Calculated properties

* monoclinic Rh₂SnTe (space group P2₁/m): r2SCAN+rVV10 calculated band gap 0.00 eV
* wurtz-stannite Li₂CdGeO₄: hybrid DFT (HSE06) calculated band gap 4.17 eV
* GaSnS3Cl (space group R-3): hybrid DFT (HSE06) calculated band gap 2.68 eV
* orthorhombic scandium borate (ScBO₃) (space group Cmcm): hybrid DFT (HSE06) calculated band gap 5.94 eV
* orthorhombic TlPSeS₂ (space group Immm): G0W0 with spin-orbit coupling calculated band gap 2.53 eV
* Sc6UO12 (space group R-3): hybrid DFT (HSE06) calculated band gap 3.92 eV
* Ti3SnO8 (space group Immm): hybrid DFT (HSE06) calculated band gap 3.44 eV
* trigonal Ba₃Si₆O₁₂N₂ (space group P3̄): hybrid DFT (HSE06) calculated band gap 6.35 eV; vs measured: optical gap = 5.25 eV (powder, Tauc plot with exponent 1/2, diffuse reflectance)
* tetragonal Ba₂ZrS₄ (space group I4/mmm): hybrid DFT (HSE06) calculated band gap 1.32 eV
* cubic LaCu₃Ga₂Rh₂O₁₂ (space group Pn3̄): DFT (r2SCAN) calculated band gap 0.25 eV
* monoclinic Li₂ScHfN₃ (space group P2₁/m): hybrid DFT (HSE06) calculated band gap 2.35 eV
* Cs3La2AuS4 (space group P21/m): r2SCANh calculated band gap 1.49 eV
* ilmenite-type zinc metastannate (space group R3̄): hybrid DFT (HSE06) calculated band gap 3.43 eV; vs measured: optical gap = 3.7 eV (at an unstated temperature, by optical absorption)
* trigonal Al₃₈VN₃₉ (space group P31m): hybrid DFT (HSE06) calculated band gap 2.37 eV
* RbTcO4 (space group Pbcn): hybrid DFT (HSE06) calculated band gap 4.92 eV
* rhombohedral BiGaO₃ (space group R3c): DFT (r2SCAN) calculated band gap 3.60 eV
* monoclinic BaHSi₂B₂O₈F (space group Cm): hybrid DFT (HSE06) calculated band gap 7.41 eV
* trigonal Cd₃Si₂I₆F₈ (space group P3̄): DFT (r2SCAN) calculated band gap 2.92 eV
* monoclinic Sr₁₆AgAu₂₈ (space group P2/m): r2SCAN+rVV10 calculated band gap 0.00 eV
* monoclinic Rb₅Ce₂GdS₈ (space group Cm): r2SCAN+rVV10 calculated band gap 1.21 eV
* orthorhombic Cs₂MgBeAs₂ (space group Ibam): hybrid DFT (HSE06) calculated band gap 1.50 eV
* Zn3Ta4O13 (space group P-1): DFT (r2SCAN) calculated band gap 3.42 eV
* trigonal PtTh₂N₂ (space group P3̄m1): r2SCAN+rVV10 calculated band gap 0.56 eV
* rhombohedral Ge₁₁Si₆ (space group R3̄m): hybrid DFT (HSE06) calculated band gap 1.65 eV
* inverse spinel nickel gallate (space group P4₁22): r2SCANh calculated band gap 3.32 eV; vs measured: NiGa2O4 (alloy, Fd-3m): band gap = 3.8 eV (film, spectroscopic ellipsometry)
* Sr7CuIr16O48 (space group P31m): hybrid DFT (HSE06) calculated band gap 0.65 eV
* Sr3Ga2O6 (space group I4/mmm): hybrid DFT (HSE06) calculated band gap 2.90 eV
* K2PdSnSe4 (space group I4/mcm): hybrid DFT (HSE06) calculated band gap 2.12 eV
* monoclinic SrTh₂Zr₆N₉ (space group C2/m): DFT (r2SCAN) calculated band gap 0.00 eV
* triclinic Sr₈Ca₈Y₇Ru₈O₄₅(BO₃) (space group P1): hybrid DFT (HSE06) calculated band gap 2.36 eV
* PtSbAs (space group Pbca): hybrid DFT (HSE06) calculated band gap 0.25 eV
* monoclinic Na₂GaIO₆ (space group P2₁/c): DD-r2SCANH with spin-orbit coupling calculated band gap 4.03 eV